MgZnSn2O6 (R3), Bi substituting for Zn, 1 in 4
functional: DFT-PBEsol
lattice parameter a: 5.373 Å
cell length c: 14.22 Å
average of the 3 shortest interatomic distances from the doping site: 2.277 Å
change in average atomic volume: 4.134 %

Mo3WS8 (P-6m2), Re_Mo (site 1 of 2), dopant: Re, 11.1%
functional: PBE+D3(BJ)
lattice parameter a: 3.147 Å
cell length c: 24.11 Å
average of the 6 shortest interatomic distances from the doping site: 2.387 Å
change in average atomic volume: -0.402 %

B6P (R-3m), Si substituting for B (next to 5 B and 1 P), 1 in 24
functional: DFT-r2SCAN
lattice parameter a: 6.066 Å
cell length c: 12.02 Å
average of the 6 shortest interatomic distances from the doping site: 2.001 Å
change in average atomic volume: 4.208 %

C54 TiSi2, +2.4% biaxial strain in the (001) plane
functional: DFT-PBE
lattice parameter a: 4.919 Å
unit-cell edge length b: 8.463 Å
cell length c: 8.511 Å
measured: TiSi2 (Fddd): a = 4.8, b = 8.268, c = 8.552 Å (diffraction, on the paper's own axes)

Ge2Sb2Te5 (Cm)
functional: DFT-r2SCAN
lattice parameter a: 13.59 Å
unit-cell edge length b: 6.083 Å
cell length c: 9.589 Å
D_calc: 5.958 g/cm^3
average nearest-neighbor distance: 2.816 Å
cell angle beta (conventional cell): 133.8 deg
measured: Ge2Sb2Te5 (phase not stated): density 6.15 g/cm³ (approximate)

SnSiGe2 (P3m1), +2% biaxial strain in the (0001) plane
functional: DFT (LDA)
lattice parameter a: 4.146 Å
cell length c: 6.699 Å

PdTiMoS6 (Cm), Sb substituting for S (site 1 of 6), 1 in 30
functional: PBE+D3(BJ)
lattice parameter a: 11.48 Å
unit-cell edge length b: 3.149 Å
cell length c: 9.641 Å
average of the 3 shortest interatomic distances from the doping site: 2.821 Å
change in average atomic volume: 0.770 %

RuNi2Si6 (Immm)
functional: DFT-PBEsol
lattice parameter a: 3.809 Å
unit-cell edge length b: 5.527 Å
cell length c: 11.58 Å
D_calc: 5.274 g/cm^3
average nearest-neighbor distance: 2.344 Å
minimum distance between any two atoms: 2.333 Å

AlGaIn2Sb4 (Pmm2), Hg_Ga, 1 in every 4 substituted
functional: DFT-PBEsol
lattice parameter a: 4.466 Å
unit-cell edge length b: 8.963 Å
cell length c: 6.368 Å
average of the 4 shortest interatomic distances from the doping site: 2.771 Å
change in average atomic volume: 0.734 %

SrBaNaO6Cl (F-43m), Ca_Na, 1 in every 4 substituted
functional: DFT-PBEsol
lattice parameter a: 7.940 Å
average of the 6 shortest interatomic distances from the doping site: 2.230 Å
change in average atomic volume: 1.757 %

HfSiO4 (I41/amd), In substituting for Hf, 1 in 6
functional: DFT-PBE
lattice parameter a: 6.647 Å
cell length c: 6.033 Å
average of the 8 shortest interatomic distances from the doping site: 2.281 Å
change in average atomic volume: 1.253 %

rhombohedral AlBiO3 (R3c)
functional: DFT-PBEsol
lattice parameter a: 5.363 Å
cell length c: 13.26 Å
D_calc: 8.565 g/cm^3
average nearest-neighbor distance: 1.972 Å
average distance d_avg from Al to the 6 nearest atoms: 1.923 Å
measured: a = 5.375, c = 13.391 Å (powder), density 8.201 g/cm³ (perovskite, from unit-cell volume)

MgPb2SeTe2 (P3m1)
functional: DFT-PBEsol
lattice parameter a: 4.329 Å
cell length c: 10.73 Å

Ge (P63/mmc)
functional: DFT-PBEsol
lattice parameter a: 2.953 Å
cell length c: 9.818 Å
D_calc: 6.508 g/cm^3
average nearest-neighbor distance: 2.953 Å
minimum distance between any two atoms: 2.953 Å
measured: Ge (fcc, Fd-3m): density 5.32 g/cm³ (293 K)

Hf4AlN3 (P63/mmc)
functional: DFT-PBEsol
lattice parameter a: 3.165 Å
cell length c: 24.59 Å

ZnMgO2 (P4/mmm)
functional: DFT-PBE
lattice parameter a: 3.039 Å
cell length c: 4.289 Å
D_calc: 5.100 g/cm^3
average nearest-neighbor distance: 2.144 Å
minimum distance between any two atoms: 2.144 Å

Hf2Ta2CN3 (P-6m2), Zr_Hf, 1 in every 8 substituted
functional: DFT-r2SCAN
lattice parameter a: 3.144 Å
cell length c: 10.69 Å
average of the 6 shortest interatomic distances from the doping site: 2.294 Å
change in average atomic volume: 0.279 %

MgZn2Te3 (P3m1)
functional: DFT-r2SCAN
lattice parameter a: 4.394 Å
cell length c: 10.84 Å

GaNaK2As2 (C2/c)
functional: DFT-r2SCAN
lattice parameter a: 9.397 Å
unit-cell edge length b: 14.81 Å
cell length c: 6.578 Å

LaSi2NbO8 (I-4m2)
functional: DFT-PBEsol
lattice parameter a: 6.884 Å
cell length c: 5.981 Å
D_calc: 4.875 g/cm^3
average nearest-neighbor distance: 1.744 Å
minimum distance between any two atoms: 1.633 Å

LuInTa2O8 (P2)
functional: DFT-r2SCAN
lattice parameter a: 4.930 Å
unit-cell edge length b: 5.765 Å
cell length c: 5.186 Å

NbTi2Hf3N6 (Pm)
functional: DFT-PBE
lattice parameter a: 3.061 Å
unit-cell edge length b: 5.375 Å
cell length c: 8.095 Å

TiLaRbO4 (I4mm), P_O (5-fold site), 1 in every 20 substituted
functional: DFT-PBEsol
lattice parameter a: 3.878 Å
cell length c: 14.78 Å
average nearest-neighbor distance at the doped site: 2.622 Å
change in average atomic volume: -2.044 %

Hf2N2ClBr (R3m)
functional: PBE+D3(BJ)
lattice parameter a: 3.582 Å
cell length c: 28.38 Å

ScTe (P63/mmc), Cl_Te (site 1 of 2), dopant: Cl, 25%
functional: DFT-r2SCAN
lattice parameter a: 4.119 Å
cell length c: 13.24 Å
average of the 6 shortest interatomic distances from the doping site: 2.841 Å
change in average atomic volume: -4.675 %

ScSb3Se4Te2 (Cm)
functional: r²SCAN+D3(BJ)
lattice parameter a: 7.036 Å
unit-cell edge length b: 4.062 Å
cell length c: 19.84 Å

Ti2LaKO6 (P4/mmm), N_O (site 2 of 3), dopant: N, 4.17%
functional: DFT (LDA)
lattice parameter a: 3.854 Å
cell length c: 7.779 Å
average of the 2 shortest interatomic distances from the doping site: 1.903 Å
change in average atomic volume: 0.554 %

NiO (R-3m), N_O, 1 in every 14 substituted
functional: DFT-PBEsol
lattice parameter a: 2.915 Å
cell length c: 7.077 Å
average of the 6 shortest interatomic distances from the doping site: 1.950 Å
change in average atomic volume: -0.710 %

Mg3Au (P63/mmc), Cu substituting for Au, 1 in 8
functional: DFT-PBE
lattice parameter a: 4.696 Å
cell length c: 8.518 Å
average of the 11 shortest interatomic distances from the doping site: 2.910 Å
change in average atomic volume: -0.545 %

Ga3InO6 (R3)
functional: DFT-PBE
lattice parameter a: 5.189 Å
cell length c: 13.87 Å
D_calc: 6.469 g/cm^3
average nearest-neighbor distance: 1.975 Å
average distance d_avg from Ga to the 6 nearest atoms: 2.041 Å

rock-salt PbTe
functional: DFT-PBEsol
lattice parameter a: 6.444 Å
D_calc: 8.312 g/cm^3
average nearest-neighbor distance: 3.222 Å
minimum distance between any two atoms: 3.222 Å
measured: a = 6.46 Å (single crystal, 300 K), density 8.16 g/cm³ (300 K)

monoclinic WP2, As_P (8-fold site), 1 in every 24 substituted
functional: DFT-r2SCAN
lattice parameter a: 8.513 Å
unit-cell edge length b: 3.197 Å
cell length c: 7.485 Å
average of the 8 shortest interatomic distances from the doping site: 2.678 Å
change in average atomic volume: 0.644 %